Computed values

orthorhombic BiInS3 (Cmc21) was studied in DFT (LDA), where its lowest zone-centre optic mode frequency (negative when imaginary) equals 25.23 cm⁻¹.
Mg3ZnO4 (P-6m2) (-0.75% biaxial strain in the (0001) plane) was studied in PBEsol on HSE06 bands+SOC, where its isotropic average of the electron mobility at T = 300 K equals 198.4 cm²/(V s), its average electron mobility in the strained plane at 300 K equals 210.6 cm²/(V s) and its μe at 300 K (⊥ strained plane) equals 174.2 cm²/(V s).
tetragonal NaZn2GaO4 (I-42m) was studied in PBEsol+U, where its average high-frequency dielectric constant equals 3.867 and its isotropically averaged refractive index n(λ → ∞) equals 1.966.
tetragonal AcAgOSe (P4/nmm) was studied in r²SCAN+D3(BJ), where its calculated direct gap Eg,dir equals 1.517 eV.
tetragonal YCo2SiSb (I4mm) was studied in mBEEF, where its volume equals 17 Å3/atom.
NbNi2Sn (Fm-3m) was studied in GAM, where its D(E) averaged from about 0.2 eV below to about 0.2 eV above EF equals 0.639 states/eV per atom, its mean Fermi speed equals 3.771 10⁵ m/s, its polarization-averaged intraband plasma energy equals 4.228 eV and its direction-averaged ρλ equals 11.10 10⁻¹⁶ Ω m².
orthorhombic Al5BiAs2Se3 (Pmm2) was studied in r²SCAN+D3(BJ), where its volume equals 25 Å3/atom.
Within DFT-HSE06, tetragonal Pt6InGe (I-42m) is found to have a volume of 16 Å3/atom.
Within DFT-PBEsol, tetragonal TaNiTi2 (P4/mmm) is found to have a formation energy from the elements of -0.2 eV per atom.
Within GLLB-SC, trigonal Hf2SnS2Se4 (P3m1) is found to have a calculated band gap Eg of 1.0 eV.
SrBa3S4 (R-3m) was studied in SevenNet-0 (machine-learned potential) (remark: without LO-TO splitting), where its highest Γ-point phonon frequency equals 235 cm⁻¹.
Within PET-OMAD-S (machine-learned potential), Ta6Cd3Ag (Amm2) is found to have a lowest zone-centre optic mode frequency (negative when imaginary) of 30.97 cm⁻¹.
InGa5PBi5 (P3m1) was studied in PET-MAD-S 1.6 (machine-learned potential), where its elastic tensor component C44 equals 20.06 GPa, its Voigt-Reuss-Hill Poisson ratio ν_VRH equals 0.278, its longitudinal acoustic velocity (polycrystalline average) equals 3.275 km/s, its polycrystalline shear wave velocity equals 1.816 km/s and its Debye temperature from elastic constants equals 191.6 K.
tetragonal Au4Al2Sn3BiSb2 (I-42m) was studied in DFT-r2SCAN, where its lowest zone-centre optic mode frequency (negative when imaginary) equals 33.31 cm⁻¹.
rhombohedral KInCl3 (R3) (under biaxial strain of +0.5% in the (0001) plane) was studied in DFT-r2SCAN, where its out-of-plane strain normal to (0001) equals -0.791 %.
tetragonal SrGaSn3 (I4mm) was studied in DFT-r2SCAN (remark: without LO-TO splitting), where its highest Γ-point phonon frequency equals 184 cm⁻¹.
Within DFT-HSE06, YCuZn4 (R3m) is found to have a D(E) averaged from about 0.2 eV below to about 0.2 eV above EF of 0.469 states/eV per atom.
Within rVV10, Mo3SSe4Te (Cm) (-3.6% biaxial strain in the (100) plane) is found to have a volume of 21 Å3/atom.
Within DFT-r2SCAN, tetragonal Ag2GaBS4 (I-4) is found to have a mh* (harmonic average over directions) of 0.847 m0.
rhombohedral ScAlN2 (R-3m) (10 GPa) was studied in GAM, where its volume equals 10 Å3/atom.
Within DFT-r2SCAN, rhombohedral RbRhSe2 (R3m) is found to have a formation energy from the elements of -0.8 eV per atom.
Within SevenNet-0 (machine-learned potential), Ga3PO7 (R3m) is found to have a volume of 11 Å3/atom. In experiments on it, the volume is 11.06 Å³/atom (293 K, diffraction).
rhombohedral BaPdSn2 (R-3m) was studied in GAM, where its formation energy from the elements equals -0.5 eV per atom.
rhombohedral Ag3NO3S (R3c) was studied in r²SCAN+rVV10, where its volume equals 14 Å3/atom. In experiments on Ag3NO3S (P213), the volume is 15.58 Å³/atom (diffraction).
Within DFT-r2SCAN, Y2Fe2Ga (Immm) (on the lattice of Y2Ru2Ga) is found to have a net spin moment of 0.8 μB/atom.
Within r²SCAN+rVV10, monoclinic GaSc3Se3Te3 (Pm) is found to have an average distance from the Sc site to its 6 nearest neighbors of 2.836 Å.
Within DFT-r2SCAN, In2AlGaS4 (Cm) is found to have an average distance between Al and its 4 nearest neighbours of 2.260 Å.
L12-ordered NiPt3 was studied in DFT-r2SCAN, where its volume equals 14 Å3/atom.
monoclinic KAlSeS (C2) was studied in WC (remark: doubtful), where its mh* (harmonic average over directions) equals 2.109 m0.
tetragonal Pd2CuSn (P4/mmm) was studied in HISS+SOC, where its D(E) averaged from about 0.2 eV below to about 0.2 eV above EF equals 0.380 states/eV per atom and its mean Fermi speed equals 6.880 10⁵ m/s.
Within DFT-r2SCAN, VCu3 (Pm-3m) is found to have a formation energy from the elements of 0.2 eV per atom.
Within DFT-HSE06, tetragonal CaRuCuSi2 (I-4m2) is found to have a calculated band gap Eg of 0.0 eV.